## tetragonal Cd2GeSiAs4 [I-4]
r2SCAN+D3(BJ) results
computed smallest direct gap: 0.585 eV

## L21 MnCo2Al, -0.8% isotropic strain within the (001) plane
DFT (r2SCAN) results
remark: without LO-TO splitting
maximum zone-center phonon frequency (no LO-TO splitting): 362 cm-1

## Sr2CuZn [R3m], on the lattice of Sr2PtZn
DFT-LDA results
density of states within about 0.2 eV of the Fermi energy: 0.674 states/eV per atom
mean magnitude of the group velocity on the Fermi surface: 4.888 10⁵ m/s

## hexagonal NbAu2 [P6/mmm], at a pressure of 12 GPa
MS0 results
atomic volume: 15.9 A^3/atom
experimental value: NbAu2 (P6/mmm) at ambient pressure: volume 16.69 Å³/atom (diffraction)

## Y4Cu2LiAgC2 [I4/mmm]
DFT (r2SCAN) results
D_calc: 5.441 g/cc
average nearest-neighbor distance ⟨d_NN⟩: 2.389 angstrom
unit cell dimension a: 7.039 angstrom
unit-cell edge length c: 7.656 angstrom
avg. distance from Ag to its 22 NNs: 3.587 angstrom
avg. distance from Li to its 22 NNs: 3.587 angstrom

## L21 ScCo2Sn, at a pressure of 20 GPa
DFT (PBEsol) results
atomic volume: 12.9 A^3/atom
experimental value: ScCo2Sn (Fm-3m) at ambient pressure: volume 14.81 Å³/atom (diffraction)

## monoclinic BaSr5SSe3Te2 [Cm], -2.4% uniaxial strain parallel to [100]
hybrid DFT (HSE06) results
min. optical phonon freq. at Γ (imag. as negative): 49.33 cm-1

## monoclinic IO2F [Cc]
HSE06+D3(BJ) results
remark: doubtful: it relaxed to a cell whose proportions differ from the given one's by over 8%
computed smallest direct gap: 4.486 eV

## hexagonal VCuSe2 [P63mc]
DFT (r2SCAN) results
ΔH_f: -0.53 eV/atom

## K2SnWO6 [Fm-3m]
DFT (r2SCAN) results
remark: without LO-TO splitting
maximum zone-center phonon frequency (no LO-TO splitting): 907 cm-1

## cubic RhSn2 [Fm-3m], +2% isotropic strain within the (001) plane
HISS results
atomic volume: 21.1 A^3/atom
experimental value: unstrained RhSn2 (I4/mcm): volume 19.25 Å³/atom (diffraction)

## rhombohedral Mg2Sc2Ag3 [R-3m]
DFT (r2SCAN) results
phonon-limited basal-plane resistivity at 300 K: 33.73 μΩ·cm
phonon-induced electrical resistivity in the c direction at 300 K: 20.76 μΩ·cm
electron-phonon coupling constant λ: 0.278
average distance an electron travels between collisions at 300 K: 7.392 nm

## BeCdSe2 [Cm]
PET-OMat-S (machine-learned potential) results
B_0: 56 GPa

## Li2TlRhO4 [P2/m]
DFT (PBEsol) results
remark: without LO-TO splitting
maximum zone-center phonon frequency (no LO-TO splitting): 485 cm-1

## rhombohedral RbK2LaBr6 [R3], +1% isotropic strain within the (0001) plane
HSE06+BSE results
remark: doubtful
E_B of the lowest-lying direct exciton: 2.017 eV
photon energy of the first optically allowed exciton resonance: 3.758 eV
n(589 nm) with excitonic effects: 1.800

## Ta3Sn [Pm-3n], -1.2% biaxial strain in the (001) plane
HSE12s results
computed E_gap: 0.00 eV
experimental value: unstrained Ta3Sn (A15, Pm-3n): band gap 0 eV (a metal, no gap)